First-principles data

rev-vdW-DF2 run on SrIF (R-3m, No. 166) finished: enthalpy of formation = -2.84 eV/atom
GW (G₀W₀@r2SCAN) run on CsYTe2 (P63/mmc), start: r²SCAN finished: calculated electronic band gap = 2.64 eV
a study of an altermagnet's splitting in HSE06 (with r2SCAN's k-mesh correction) run on Na2MnH2O (Cc) (remark: from a coarse k-mesh) finished: HSE06 mean altermagnetic band splitting = 0.113 eV
r2SCAN+rVV10 run on RbCdCl3 (Pnma, No. 62) finished: enthalpy of formation = -1.83 eV/atom [expt.: formation enthalpy = -856.3 kJ/mol (by solution calorimetry)]
r2SCAN+rVV10 run on BiCdO2I (P2_1/m, No. 11) finished: calculated density = 7.30 g/cm3, energy relative to competing phases = -4 meV/atom, E_coh = 3.40 eV/atom
r2SCAN+rVV10 run on Na2Ba2OTe2 (P4/nmm, No. 129) finished: calculated electronic band gap = 2.45 eV
r2SCAN+rVV10 run on RuOF3 (I4/m, No. 87) finished: enthalpy of formation = -1.69 eV/atom
DFT (r2SCAN) run on MoAl6 (Cmcm) finished: calculated density = 3.68 g/cm3, energy relative to competing phases = 120 meV/atom, E_coh = 3.99 eV/atom, density of states at the Fermi level = 0.37 per eV per atom
r2SCAN+U run on Mn3GeO5 (P-31m, No. 162) finished: calculated density = 4.05 g/cm3
r2SCAN+rVV10 run on Cs2PoF6 (Fm-3m, No. 225) finished: enthalpy of formation = -2.72 eV/atom
hybrid DFT (HSE06) run on BaCuO2I (Cmcm, No. 63) finished: enthalpy of formation = -1.50 eV/atom
r2SCAN+U run on Y4CuFe2O12 (P-1) finished: net magnetization = 0.00 μB per atom
DFT (r2SCAN) run on UNi2 (P6/mmm) finished: enthalpy of formation = -0.12 eV/atom [expt.: UNi2 (P63/mmc): formation enthalpy = -113.7 kJ/mol (295 K, solution calorimetry in liquid aluminium)]
r2SCANh run on BeGa2S4 (Pnma, No. 62) finished: enthalpy of formation = -0.91 eV/atom
DFT (PBEsol) run on TiMo2C2 (Cmc2_1, No. 36) finished: calculated density = 7.72 g/cm3, density of states at the Fermi level = 0.39 per eV per atom
r2SCAN+U run on CuFeF6 (P21/c) finished: FM stabilisation energy with both spin configurations on a common structure = -255.2 meV per magnetic atom, change in the magnetic energy difference (antiparallel minus parallel) per 1% volume increase = -5.94 meV per magnetic atom, local moment size ratio mFM/m_AFM = 1.04
r2SCAN+rVV10 run on TlBiCdTe3 (R3m, No. 160) finished: modulus of elasticity in shear = 12 GPa, Young's modulus of elasticity = 33 GPa
DFT (r2SCAN) run on Cs3Cu6O8 (P2/m, No. 10) finished: enthalpy of formation = -0.92 eV/atom
r2SCAN+rVV10 run on BaIn2Te4 (I422, No. 97) finished: calculated density = 5.57 g/cm3, energy relative to competing phases = 12 meV/atom, E_coh = 3.45 eV/atom
DFT (r2SCAN) run on ordered InAs0.25P0.75 (I-42m, No. 121) finished: mean atomic volume = 26.4 Å³ per atom
r2SCAN+rVV10 run on CsAgCl2 (P3121) finished: enthalpy of formation = -1.46 eV/atom
r2SCAN+rVV10 run on MgMn2P2 (P4mm, No. 99) finished: calculated density = 3.53 g/cm3, E_coh = 3.73 eV/atom, density of states at the Fermi level = 0.148 per eV per atom
DFT (r2SCAN) run on TbCuAs2 (P4/nmm, No. 129) finished: calculated density = 8.26 g/cm3, energy relative to competing phases = -37 meV/atom, density of states at the Fermi level = 0.19 per eV per atom
r2SCAN+rVV10 run on PdBr2 (C2/m, No. 12) finished: calculated electronic band gap = 0.58 eV